HSE06 predicts that Sc<sub>5</sub>Ga<sub>3</sub>O<sub>12</sub> [R3] (remark: doubtful: it includes the strain energy of another functional's geometry) has a ΔH<sub>mix</sub> relative to Sc<sub>2</sub>O<sub>3</sub> (R-3c) and Ga<sub>2</sub>O<sub>3</sub> (R-3c) of 25.09 meV/atom.

HSE06 gives P substituting for S in CdZnSSe [P3m1] (1 in 9) a calculated largest energy gap near the Fermi level of 1.627 eV, a calculated gap between the highest occupied and lowest unoccupied levels of 0.333 eV, a net spin magnetic moment per cell of 1 Bohr magnetons and a highest spin moment of any atom of 0.216 Bohr magnetons. In the lab, Cd0.5Zn0.5S0.5Se0.5 (wurtzite, P63mc) shows a band gap of 2.45 eV (film, 300 K, optical transmission).

GGA-PBE predicts that the (100) surface of Ca4AsSbO [I4mm] (6.8 Å film) has an electron work function of 3.44 eV.

HSEsol predicts that a (100) slab of LiCuBr<sub>2</sub> [Pmn2<sub>1</sub>] (8.0 Å thick) has an electron affinity (EA) of 2.71 eV.

GGA-PBE predicts that In4Sb3N [P-43m] has a lattice parameter a of 6.224 Å, a theoretical density of 5.775 g/cm^3, a nearest-neighbor distance averaged over all atoms of 2.499 Å and an average In nearest-neighbor distance of 2.283 Å.

PET-OMat-S+D3(BJ) (machine-learned potential) predicts that TlAlPSb [P3m1] has a cell volume per atom of 28.3 Å^3/atom.

GGA-PBE predicts that the (001) surface of pyrite-type NiAs2 [Pa-3] (11.6 Å film) has a nearest-neighbor distance averaged over all atoms of 2.332 Å, a slab thickness between the outermost nuclei of 9.555 Å and a shortest interatomic contact of 2.291 Å.

rev-vdW-DF2 gives Ta2PdS6 [C2/m] a DOS within ~0.2 eV of E<sub>F</sub> of 0.146 states/eV per atom.

SevenNet-0 (machine-learned potential) predicts that Ba2ZrTiO6 [Fm-3m] has a cell volume per atom of 14.2 Å^3/atom.

EAM (force field) gives a (11-20) slab of Co<sub>2</sub>PtNi<sub>2</sub> [R3m] (3.9 Å thick) a specific surface energy of 2.39 J/m^2.

GGA-PBE predicts that a (010) slab of VSn<sub>2</sub> [Fddd] (9.5 Å thick) has an electron work function of 4.02 eV.

GGA-PBEsol predicts that ordered Mg<sub>0.25</sub>Cd<sub>0.75</sub>O [Pm] has a cell volume per atom of 15.1 Å^3/atom.

RPBE predicts that a (010) slab of CuGaSeTe [Cc] (12.5 Å thick) has an ionization potential (IP) of 4.73 eV.

GGA-PBEsol predicts that a Mn dopant on a Fe site in α-bismuth ferrite (substitution level 1/6) has a lattice parameter a of 5.541 Å, a cell length c of 13.60 Å, an average bond length at the dopant site (6 nearest neighbors) of 1.959 Å and a relative variation of the volume per atom of -0.414 %.

HSE06@PBE gives ordered Sn<sub>0.75</sub>Ge<sub>0.25</sub>O<sub>2</sub> [Immm] a calculated largest energy gap near the Fermi level of 2.334 eV and a calculated gap between the highest occupied and lowest unoccupied levels of 2.334 eV.

GGA-PBEsol predicts that a (001) slab of W<sub>2</sub>Mo [I4/mmm] (14.2 Å thick) has a nearest-neighbor distance averaged over all atoms of 2.676 Å, a slab thickness between the outermost nuclei of 12.26 Å and a shortest interatomic contact of 2.618 Å.

r²SCAN predicts that ordered Al<sub>0.5</sub>In<sub>0.5</sub>N [Cm] has a calculated largest energy gap near the Fermi level of 1.619 eV and a calculated gap between the highest occupied and lowest unoccupied levels of 1.619 eV. In the lab, Al0.5In0.5N (alloy, wurtzite, P63mc) shows an optical gap of 2.56 eV (film, sputtered on sapphire, degenerate n-type 10^20-10^21 cm-3, Burstein-Moss shifted).

r2SCAN0 predicts that a 2D slab of CdCl2-type nickel chloride [R-3m] (N = 3 layers) has a highest spin moment of any atom of 1.724 Bohr magnetons.

PW91 gives a (001) slab of PdSeS [P2<sub>1</sub>/c] (11.3 Å thick) (remark: doubtful: it includes the strain energy of another functional's geometry) a specific surface energy of 0.56 J/m^2.

GGA-PBEsol predicts that In<sub>3</sub>Al<sub>2</sub>GaN<sub>6</sub> [P31m] (remark: doubtful) has a ⟨ε<sub>∞</sub>⟩ of 6.722 and a directionally averaged long-wavelength refractive index of 2.593.

r²SCAN gives Nb<sub>2</sub>CN [Pmm2] a DOS within ~0.4 eV of E<sub>F</sub> of 0.508 states/eV per atom.

GGA-PBEsol predicts that the neutral Te self-interstitial in WC-type zirconium monotelluride (36 atoms/cell) has a maximum atomic displacement in the host lattice of 0.445 Å.

r2SCAN+D3(BJ) predicts that a (11-20) slab of Sr<sub>2</sub>N (strontium subnitride) [R-3m] (9.5 Å thick) has a DOS within ~0.2 eV of E<sub>F</sub> of 0.354 states/eV per atom.

GGA-PBE gives Se substituting for Br in a sheet of LiO4Br (1 in 4) an ionization potential (IP) of 8.35 eV.